Computed values

[r2SCAN meta-GGA] HfTiAu2 (space group P4mm), -0.75% biaxial strain in the (001) plane (remark: without LO-TO splitting): top optical phonon = 255 cm-1
[r2SCAN meta-GGA] tetragonal Al8CoFeTi2 (space group No. 139) (remark: without LO-TO splitting): top optical phonon = 431 cm-1
[rVV10] hexagonal Sb2Te (space group P-3m1), +3% biaxial strain in the (0001) plane, other dimensions held (remark: without LO-TO splitting): top optical phonon = 153 cm-1; vs expt.: Sb2Te (P-3m1): highest zone-centre phonon = 162 cm⁻¹ (film, Raman at room temperature)
[EAM (force field)] tetragonal Al4CuTi5 (space group No. 123) (remark: without LO-TO splitting): top optical phonon = 288 cm-1
[r2SCAN meta-GGA] Cu5Ge (space group Cmmm) (remark: without LO-TO splitting): top optical phonon = 233 cm-1
[DFT (PBEsol)] cubic LiNbPtZn (space group No. 216) (remark: without LO-TO splitting): top optical phonon = 417 cm-1
[DFT (PBEsol)] tetragonal AlIr3V2 (space group No. 123) (remark: without LO-TO splitting): top optical phonon = 365 cm-1
[PET-OMAD-S (machine-learned potential)] orthorhombic B3In2P5 (space group No. 44) (remark: without LO-TO splitting): top optical phonon = 725 cm-1
[rVV10] 1T-PtS2 (space group No. 164), shear strain of +1.12% between the [1-100] and [0001] directions (remark: without LO-TO splitting): top optical phonon = 319 cm-1; vs expt.: PtS2 (P-3m1): highest zone-centre phonon = 343 cm⁻¹ (film, Raman)
[HSE06 hybrid DFT] BaCuSn (space group P4/nmm) (remark: without LO-TO splitting): top optical phonon = 153 cm-1
[PET-OMAD-S+D3(BJ) (machine-learned potential)] triclinic Cu2S3SeSnZn (space group No. 1), uniaxial [010] strain of -1% (remark: without LO-TO splitting): top optical phonon = 342 cm-1
[SevenNet-0 (machine-learned potential)] hexagonal HgMg3O4 (space group No. 187) (remark: without LO-TO splitting): top optical phonon = 515 cm-1
[PET-MAD-S 1.6 (machine-learned potential)] orthorhombic AlAu2 (space group No. 36) (remark: without LO-TO splitting): top optical phonon = 267 cm-1
[DFT (PBEsol)] orthorhombic Al2O5Zr (space group No. 63), -0.5% biaxial strain parallel to (001) (remark: without LO-TO splitting): top optical phonon = 842 cm-1
[PBEsol+D3(BJ)] hexagonal AsNaSn (space group No. 186) (remark: without LO-TO splitting): top optical phonon = 232 cm-1
[DFT (PBEsol)] orthorhombic S2Si (space group No. 33) (remark: without LO-TO splitting): top optical phonon = 562 cm-1; vs expt.: S2Si (bulk chain structure of edge-sharing tetrahedra, Ibam): highest zone-centre phonon = 630 cm⁻¹ (Raman)
[r2SCAN meta-GGA] trigonal Be2Hg2SSe3 (space group No. 156), constrained to the Cd2Be2SSe3 lattice (remark: without LO-TO splitting): top optical phonon = 615 cm-1
[DFT (PBEsol)] hexagonal AgAl2AuO4 (space group No. 187) (remark: without LO-TO splitting): top optical phonon = 776 cm-1
[rev-vdW-DF2] tetragonal AuCs3I2 (space group No. 139) (remark: without LO-TO splitting): top optical phonon = 75 cm-1
[PET-OMAD-S (machine-learned potential)] Sr2Ta2O7 (space group C2/m) (remark: without LO-TO splitting): top optical phonon = 870 cm-1
[rVV10] triclinic AlCCl4CuO (space group No. 2), uniaxial [100] strain of +0.5% (remark: without LO-TO splitting): top optical phonon = 2078 cm-1
[HSE06 hybrid DFT] YTaAs (space group I4/mmm), +1.5% biaxial strain in the (001) plane (remark: without LO-TO splitting): top optical phonon = 214 cm-1
[r²SCAN+D3(BJ)] beta-GaS, shear strain of +1.12% between the [1-100] and [11-20] directions (remark: without LO-TO splitting): top optical phonon = 367 cm-1; vs expt.: unstrained GaS (layered hexagonal, P63/mmc): highest zone-centre phonon = 359 cm⁻¹ (Raman spectroscopy)
[MACE-MPA-0 (machine-learned potential)] orthorhombic Ni5V (space group No. 65) (remark: without LO-TO splitting): top optical phonon = 266 cm-1